DFT results

AcGeO$_{2}$N (P2$_{1}$) by DFT-r2SCAN -> ΔH$_{f}$ -2.13 eV/atom
eta-carbide W$_{3}$Fe$_{3}$C, double counting: fixed, kelvin: 600 by PBEsol+DMFT at 600 K with a fixed double counting, paramagnetic -> DMFT-calculated electronic gap of the paramagnet 0.0 eV, correlation-induced mass enhancement calculated with DMFT 1.7, electronic specific heat coefficient γ per formula unit from dynamical mean-field theory 31.0 mJ/(mol K²), largest screened local moment along one axis from paramagnetic DMFT 0.8 Bohr magnetons, largest DMFT instantaneous local moment m$_{inst}$ along the spin quantisation axis 2.02 Bohr magnetons
Na3CrF6 (Fm-3m) by r2SCAN+U -> net magnetization 0.30 μ_B/atom
La$_{3}$CBr$_{5}$ (C2/c) by r2SCAN+rVV10 -> compression modulus 40 GPa
BaFe(CO$_{3}$)$_{2}$ (C2/m) by r2SCAN+U -> maximum local magnetic moment 3.49 Bohr magnetons, saturation magnetization 0.00 T, energy gain of the FM state over the most stable alternative spin configuration -11 meV per magnetic atom
KZnAuS$_{2}$ (Cmme) by DFT-HSE06 -> calculated band gap E$_{g}$ 2.37 eV
K$_{3}$Ta$_{3}$Si$_{2}$O$_{13}$ (P$\bar{6}$2m) by r2SCAN+rVV10 -> ΔH$_{f}$ -3.02 eV/atom
Co$_{9}$O (P$\bar{3}$m1) by DFT-PBE -> ΔH$_{f}$ -0.10 eV/atom
LiCrVF$_{6}$ (P321) by r2SCAN+U -> atomic volume 11.0 Å3/atom
NaLi$_{3}$(SO$_{4}$)$_{2}$ (P$\bar{1}$) by DFT-HSE06 -> ΔH$_{f}$ -1.93 eV/atom
GeSb$_{2}$O$_{6}$ (P312) by r2SCAN+D4 -> atomic volume 12.2 Å3/atom
Rb$_{3}$Cu$_{3}$P$_{2}$ (R$\bar{3}$m) by DFT-HSE06 -> calculated band gap E$_{g}$ 2.10 eV
Sc$_{7}$Ni$_{6}$Sb$_{7}$ (R3) by DFT-PBE -> ΔH$_{f}$ -0.89 eV/atom
La$_{2}$TeO$_{6}$ (P2$_{1}$/c), no spin by r2SCAN+rVV10 -> ρ$_{calc}$ 6.14 g/cm^3, atomization energy per atom 5.87 eV/atom
Cs$_{3}$Fe$_{2}$Cl$_{9}$ (P$\bar{3}$m1), element: Fe by r2SCAN+U+V (U and V by linear response) -> highest r2SCAN+U+V on-site magnetic moment 4.04 Bohr magnetons
SrAl$_{2}$Se$_{4}$ (Cccm) by r2SCAN+rVV10 -> calculated direct band gap 3.72 eV
K$_{4}$TlI$_{5}$ (I4/m) by DFT-HSE06 -> calculated band gap E$_{g}$ 4.08 eV
KBaPb$_{6}$ (P$\bar{6}$m2), no spin by r2SCAN+rVV10 -> atomic volume 33.3 Å3/atom
LiSrNbS$_{4}$ (I$\bar{4}$) by DFT-PBE -> ρ$_{calc}$ 2.96 g/cm^3, energy relative to the most stable decomposition products 57 meV/atom, atomization energy per atom 4.55 eV/atom
TaMnSi (P$\bar{6}$2m) by DFT-PBE -> ΔH$_{f}$ -0.56 eV/atom
Cs2Al2S3Br2 (P-43m) by DFT-PBE -> ρ$_{calc}$ 2.61 g/cm^3, energy relative to the most stable decomposition products 12 meV/atom, atomization energy per atom 3.63 eV/atom
ZrH2I2 (C2/m) by optB86b-vdW -> ρ$_{calc}$ 4.58 g/cm^3, energy relative to the most stable decomposition products 54 meV/atom
LuRuO$_{4}$ (C2/c) by DFT-r2SCAN -> maximum local magnetic moment 1.39 Bohr magnetons, saturation magnetization 0.00 T, energy gain of the FM state over the most stable alternative spin configuration -50 meV per magnetic atom
Sr$_{3}$Fe$_{2}$O$_{4}$Cl$_{2}$ (I4/mmm) by DFT-r2SCAN -> ρ$_{calc}$ 4.66 g/cm^3, energy relative to the most stable decomposition products 76 meV/atom, atomization energy per atom 5.02 eV/atom
UAu$_{2}$Bi$_{6}$ (P$\bar{3}$m1) by DFT-r2SCAN -> net magnetization 0.00 μ_B/atom
K$_{3}$AgAu$_{2}$Bi$_{2}$ (C2/m) by r2SCAN+rVV10 -> elastic shear modulus 12 GPa, Young's modulus 30.7 GPa
Lu$_{2}$Se$_{3}$ (Pbcn) by r2SCAN+rVV10 -> ρ$_{calc}$ 7.55 g/cm^3, energy relative to the most stable decomposition products 64 meV/atom, atomization energy per atom 5.49 eV/atom
BiCdSe2Cl (Pnma) by r2SCAN+D3 -> atomic volume 25.9 Å3/atom
KV$_{3}$Te$_{3}$ (P$\bar{6}$) by DFT-PBEsol -> atomic volume 24.9 Å3/atom
EuAu2Si2 (I4/mmm) by DFT-PBE -> net magnetization 0.00 μ_B/atom
SrTa$_{2}$O$_{6}$ (Pbcn) by DFT-HSE06 -> atomic volume 13.5 Å3/atom [measured: SrTa2O6 (Pnma): volume = 13.12 Å³/atom (diffraction)]
Sr$_{2}$GaTaO$_{6}$ (R$\bar{3}$) by DFT-HSE06 -> calculated direct band gap 5.75 eV